Calculations on Zr2MoReN4 (space group Pmn21) with r2SCAN yield an average volume per atom of 11.0 A^3/atom.
Calculations on Al₂N (space group I4₁/amd, #141) with r2SCAN yield an average volume per atom of 14.0 A^3/atom.
Calculations on Zn2GeO3 (space group P4/nmm) with r2SCAN yield an average volume per atom of 12.3 A^3/atom.
Calculations on AgAs2P (space group I-42d) with r²SCAN+rVV10 yield an average volume per atom of 22.3 A^3/atom.
Calculations on U4Co4GaAl (space group P4/m) with r2SCAN yield an average volume per atom of 17.1 A^3/atom.
With r²SCAN+rVV10, we obtain for Ti2CO2 (space group Pnnm) an average volume per atom of 10.7 A^3/atom.
With r²SCAN+rVV10, we obtain for GeV₄S₈ (space group F-43m, #216) an average volume per atom of 17.7 A^3/atom.
Calculations on Al₃CuO₆ (space group P-1, #2) with r2SCAN yield an average volume per atom of 8.9 A^3/atom.
With r²SCANh, we obtain for VMgO₂ (space group C2/m, #12) an average volume per atom of 9.6 A^3/atom.
With r2SCAN, we obtain for knebelite (FeMnSiO₄) an average volume per atom of 11.1 A^3/atom.
With r2SCAN, we obtain for SrCoMoN3 (space group P21/m) an average volume per atom of 14.1 A^3/atom.
Calculations on Au₄Mn₂Ca (space group I4/mmm, #139) with r2SCAN yield an average volume per atom of 18.7 A^3/atom.
With r2SCAN, we obtain for Zn2MoO5 (space group Pnnm) an average volume per atom of 14.7 A^3/atom.
With r²SCAN+rVV10, we obtain for Hf₃LaAs₄ (space group R-3m, #166) an average volume per atom of 21.8 A^3/atom.
With PBEsol, we obtain for BeCuCo (space group P4/mmm, #123) an average volume per atom of 9.5 A^3/atom.
Measurements on NbC (Fm-3m) find a volume of 11.16 Å³/atom (diffraction). With r2SCAN, we obtain for NbC (space group P6₃/mmc, #194) (no spin) an average volume per atom of 11.4 A^3/atom.
With r2SCAN, we obtain for HfAgSn2 (space group C2) an average volume per atom of 21.2 A^3/atom.
Calculations on Zn7Al2Sn2GeTe8 (space group P-4m2) with r²SCAN+rVV10 yield an average volume per atom of 28.9 A^3/atom.
With r²SCAN+rVV10, we obtain for Si3S4 (space group P6222) an average volume per atom of 36.7 A^3/atom.
Calculations on Cu2O(SeO3) (space group Cc) with r²SCAN+U yield an average volume per atom of 12.4 A^3/atom.
With r2SCAN, we obtain for Al₈CuPdFe₆ (space group P4/mmm, #123) an average volume per atom of 12.7 A^3/atom.
With r2SCAN, we obtain for Ta7MnC8 (space group Fm-3m) an average volume per atom of 11.0 A^3/atom.
With r2SCAN, we obtain for Tl₂Zr₃B₄ (space group P-3m1, #164) an average volume per atom of 14.9 A^3/atom.
Calculations on PdCo₂S₄ (space group Imma, #74) with PBEsol yield an average volume per atom of 14.8 A^3/atom.
With r2SCAN, we obtain for Li2MnPd3 (space group R-3m) an average volume per atom of 14.3 A^3/atom.
Calculations on CuNiSrLi₂N₂ (space group I-4m2, #119) with PBEsol yield an average volume per atom of 12.9 A^3/atom.
With r2SCAN, we obtain for Al₅Be₂₀Ni₂Mn₃ (space group I-4m2, #119) an average volume per atom of 9.2 A^3/atom.
With r2SCAN, we obtain for MnTiSi₂ (space group Pbam, #55) (no spin) an average volume per atom of 12.9 A^3/atom.
Calculations on ZrAsSe (space group Immm) with r²SCAN+D4 yield an average volume per atom of 20.5 A^3/atom.
With r²SCAN+rVV10, we obtain for Ti2Ni3As4 (space group Pm) an average volume per atom of 14.6 A^3/atom.
With r²SCAN+rVV10, we obtain for Au2Sn2O3 (space group Pm) an average volume per atom of 15.1 A^3/atom.
Calculations on Ga₂Mg₂O₃ (space group P2₁/m, #11) with r2SCAN yield an average volume per atom of 12.0 A^3/atom.